First-principles data

C5H3CoN8NaO2 in C2/c; r2SCAN+rVV10; E_exfol 15.8 meV/Å^2; exfoliation energy per atom 13 meV atom⁻¹; single-layer ionization energy (IE) 5.21 eV; monolayer EA 3.74 eV
La2TiO5 in Pnma, Mg on La's site, site 4c at 0.1 0.25 0.22; DD-RSH-CAM; (+/2+) charge transition level above the VBM 1.91 eV; (+/2+) charge transition level below the CBM 4.87 eV; (0/+) charge transition level above the VBM 1.91 eV; (0/+) charge transition level below the CBM 4.87 eV; (-/0) charge transition level above the VBM 2.09 eV; (-/0) charge transition level below the CBM 4.68 eV
Bi6O15P2Zn in C2, Fe atom occupying a Zn lattice site (Fe(Zn)), defect formation energy minimized over growth conditions; r2SCAN with HSE06 band edges; formation energy in the +2 charge state with the Fermi level at the valence band maximum -3.28 eV; formation energy in the +1 charge state with the Fermi level at the valence band maximum -2.51 eV; formation energy in the 0 charge state with the Fermi level at the valence band maximum 0.28 eV; formation energy in the -1 charge state with the Fermi level at the valence band maximum 3.83 eV; formation energy in the -2 charge state with the Fermi level at the valence band maximum 7.54 eV
zinc blende ZnS, vacancy on the Zn sublattice (V(Zn)); HSE06 (remark: shallow levels aren't counted); q_min (most negative stable charge) -2 e
YSc4Al5 in P4/mmm, Sc and Y on each other's sites, charge: 0; r2SCAN; formation energy of a pair of neighbouring anti-site defects 0.21 eV
Ba2Co4La2O11 (011) in Pmmm, terminated by a half-occupied layer of O over O; r2SCAN; surface formation energy 0.87 J m-2
Cl2F2FeTl2 in C2/m; r2SCAN+U+rVV10; nearest-neighbour bond length d(Fe–F) 1.95 Å; nearest-neighbour bond length d(Fe–Cl) 2.57 Å; nearest-neighbour bond length d(Tl–F) 2.62 Å
α-gallium nitride, vacancy-Al pair (V(Ga)–Al(Ga)); HSE06 (remark: another spin is within 0.1 eV); net spin magnetic moment ms at defect charge +1 0 Bohr magnetons; net spin magnetic moment ms at defect charge 0 3 Bohr magnetons
FeSO3·3H2O in P21/c; HSE06; calculated energy band gap of an isolated layer 4.00 eV
linzhiite (iron disilicide), (101) surface, terminated by Si over Fe; r2SCAN; E_vac − EF 4.59 eV [lab value: FeSi2 (Cmce): work function = 4.7 eV (film, ultraviolet photoelectron spectroscopy)]
Cu4P8Si in I41/a, S atom occupying a P lattice site (S(P)), 16f (0.09, 0.14, 0.37); r2SCAN with HSE06 band edges; FWHM at 300 K of the luminescence from hole capture by a centre of charge 0 0.37 eV
Cd3MgO4 in P-43m, F atom occupying an O lattice site (F(O)), defect formation energy minimized over growth conditions; r2SCAN with HSE06 band edges; defect formation energy at mid-gap -0.94 eV
Heusler InLuPd2 (111), terminated by a half-occupied layer of In over Pd; r2SCAN; E_vac − EF 4.38 eV
CHo2N6Si4 in P21/c, vacancy on the C sublattice (V(C)), defect formation energy minimized over growth conditions; r2SCAN with HSE06 band edges (remark: further charges may be stable); formation energy in the -2 charge state with the Fermi level at the valence band maximum 10.95 eV; formation energy in the -3 charge state with the Fermi level at the valence band maximum 15.32 eV; formation energy in the -4 charge state with the Fermi level at the valence band maximum 19.68 eV
B2Ta3 (110) in P4/mbm, terminated by a half-occupied layer of Ta over B; r2SCAN; E_vac − EF 4.31 eV
lithium hexafluorotantalate (LiTaF6) in R-3, (10-14) surface, terminated by a half-occupied layer of F over a half-occupied layer of F and LiTaF2, from the bulk band edges; r2SCAN; conduction band minimum below the vacuum level 3.79 eV